DFT results

Formula, Space group, System, Theory, Computed band gap [eV], observed
ZrVCu2Ga4, P4mm, -, HSE06 hybrid DFT, 0.0, -
Ir2NbVO8, Pmmm, -, HSE06 hybrid DFT, 0.0, -
SbS, P-3m1, -, r2SCAN+D4, 0.0, -
La2NiSnO6, P4/mmm, -, DFT-LDA, 0.0, -
N, C2/m, at 1.5 GPa, HSE06+D3, 9.1, "N2 (Pa-3): optical gap = 8.5 eV (film, 6 K, VUV absorption)"
In3Se4, R-3m, -, HSE12s, 0.0, "In3Se4 (phase not stated): optical gap = 0.55 eV (approximate, self-doped n-type)"
In2Au4BiSb, Amm2, +1.6% uniaxial strain along [010], HSE06 hybrid DFT, 0.0, -
Lu4AsTe3, Cmmm, at 1 GPa, DFT (PBEsol), 0.0, -